With DFT-PBEsol, we obtain for NiCu<sub>6</sub> (R-3, #148) a lowest optical phonon at the zone centre (negative if imaginary) of 152.2 cm⁻¹. Calculations on Be<sub>2</sub>CuAlTe<sub>4</sub> (I-42m, #121) with SevenNet-l3i5 (machine-learned potential) (remark: without LO-TO splitting) yield a highest zone-center phonon of 431 cm-1. Calculations on bcc Sr with DFT (LDA) yield a density of states within about 0.2 eV of the Fermi level of 0.997 states/eV per atom and a mean Fermi velocity of 3.308 10⁵ m/s. With DFT-r2SCAN, we obtain for Ag2CuNTe4 (I-4) a density of states within about 0.4 eV of the Fermi level of 0.431 states/eV per atom. Calculations on SrAuO2 (Cmmm) with DFT-r2SCAN yield a volume of 15.6 Å³/atom. With DFT (LDA), we obtain for Mo<sub>2</sub>ReSnS<sub>8</sub> (Pm, #6) (remark: doubtful: it includes the strain energy of another functional's geometry) an energy relative to the Pmm2 order with 57% unlike pairs of -10.45 meV/atom. With DFT-HSE06, we obtain for YAlSi2 (P-3m1) a calculated band gap of 0.00 eV. With DFT-r2SCAN, we obtain for CoPd<sub>3</sub>Ni<sub>3</sub> (R3m, #160) a lattice constant a of 2.645 Å, a lattice constant c of 44.08 Å, a density of 10.34 g/cm³ and a mean distance to the nearest neighbour of 2.533 Å. Calculations on ZrTiCu (Cmmm, #65) with DFT-PBEsol yield a bulk modulus of 125 GPa. With optB86b-vdW, we obtain for Zn<sub>3</sub>SnHg<sub>2</sub>S<sub>6</sub> (P1, #1) (remark: doubtful: it includes the strain energy of another functional's geometry) a formation energy of -0.53 eV/atom. With DFT (LDA), we obtain for wurtzite ZnTe (P6<sub>3</sub>mc, #186) ((10-10) plane strained biaxially by -1.6%) an electron effective mass of 0.08 m_e. In experiments on unstrained ZnTe (F-43m), the electron mass is 0.13 m_e. With PBEsol+U, we obtain for double perovskite Ca2MnWO6 a largest spin moment on one atom of 4.452 μB. In experiments on it, the ordered moment is 4.91 μB (for Mn, 1.9 K, neutron powder diffraction). Calculations on Ga<sub>2</sub>Te<sub>3</sub> (I4<sub>1</sub>md, #109) with r2SCANh yield a calculated smallest direct gap of 1.851 eV. With DFT (LDA), we obtain for C<sub>4</sub>H<sub>4</sub>FN<sub>3</sub>O (P2<sub>1</sub>/c, #14) (P = 2 GPa) a hole mass (harmonic mean over directions) of 2.801 m_e. With DFT-PBEsol, we obtain for D024 TiPt<sub>3</sub> a density of states within about 0.4 eV of the Fermi level of 0.544 states/eV per atom. Calculations on Ca<sub>2</sub>SiTe<sub>4</sub> (P2/m, #10) with DFT-HSE06 yield a calculated band gap of 0.00 eV. Calculations on AgMnTiS<sub>4</sub> (Imma, #74) ((001) plane strained biaxially by +3%) with DFT-HSE06 yield a magnetic moment of 0.00 μB/atom. With AM05, we obtain for NiTi<sub>2</sub>Ge<sub>2</sub> (C2/m, #12) a density of states within about 0.2 eV of the Fermi level of 0.677 states/eV per atom. With DFT-PBEsol, we obtain for CoPt<sub>6</sub>In (P4/mmm, #123) ((001) plane strained biaxially by +0.5%) (remark: not the ground state) a strain normal to the (001) plane of -0.659 %. With DFT-HSE06, we obtain for Cu<sub>4</sub>Hg<sub>2</sub>SiGeS<sub>4</sub>Se<sub>4</sub> (P1, #1) (P = 8 GPa) a calculated smallest direct gap of 1.325 eV. With DFT-r2SCAN, we obtain for high-pressure clinoenstatite (MgSiO<sub>3</sub>) (C2/c, #15) a volume of 10.0 Å³/atom. In the lab, MgSiO3 (Pbca) shows a volume of 10.40 Å³/atom (diffraction). With PET-OMAD-S (machine-learned potential), we obtain for Sr3Ag2Zn2Sb4 (P-3m1) a bulk modulus of 46 GPa. With GFN1-xTB (tight binding), we obtain for Ge<sub>6</sub>Si<sub>5</sub>C<sub>3</sub> (Cm, #8) (ε_[001] = -1%, uniaxial) a density of states within about 0.4 eV of the Fermi level of 0.078 states/eV per atom. Calculations on C<sub>7</sub>H<sub>8</sub>N<sub>4</sub>O (P2<sub>1</sub>, #4) with r2SCAN+D3(BJ) yield a hole mass (harmonic mean over directions) of 2.708 m_e, a shear modulus (Hill average) of 4.71 GPa, a Young's modulus (Hill average) of 12.44 GPa and a Poisson's ratio (Hill average) of 0.321. With DFT-r2SCAN, we obtain for Yb<sub>2</sub>CN<sub>2</sub>Cl<sub>2</sub> (C2/m, #12) a lowest optical phonon at the zone centre (negative if imaginary) of 78.15 cm⁻¹. With MACE-MPA-0 (machine-learned potential), we obtain for Au<sub>2</sub>PbGa<sub>2</sub> (P6<sub>3</sub>/mmc, #194) an elastic constant C44 of 15.92 GPa, a Poisson's ratio (Hill average) of 0.398, a longitudinal speed of sound in a polycrystal of 2.618 km/s, a transverse speed of sound in a polycrystal of 1.078 km/s and an elastic Debye temperature of 128.2 K. With DFT-HSE06, we obtain for RbAlSe<sub>2</sub>O<sub>8</sub> (P-3m1, #164) (P = 8 GPa) a calculated band gap of 5.43 eV. With RS-DDH, we obtain for Rb<sub>2</sub>TeCl<sub>4</sub>Br<sub>2</sub> (I4/mmm, #139) (ε_[110] = +0.8%, uniaxial) a calculated smallest direct gap of 4.235 eV. Calculations on NaLiZnO<sub>2</sub> (P3m1, #156) (ε_[0001] = -2.4%, uniaxial) with DFT (LDA) yield a volume of 10.1 Å³/atom. With SOGGA, we obtain for Mn<sub>2</sub>Co<sub>3</sub>Si (P6<sub>3</sub>/mmc, #194) a volume of 11.2 Å³/atom. Calculations on C<sub>4</sub>Cl<sub>2</sub>F<sub>6</sub>Te (C2/c, #15) with r2SCAN+D3(BJ) yield a volume of 17.0 Å³/atom. Calculations on Mo3Co3Pt2 (Pmm2) with EV93 yield a density of states within about 0.2 eV of the Fermi level of 0.867 states/eV per atom, a spin polarisation near the Fermi level of -30.27 % and a largest spin moment on one atom of 1.787 μB.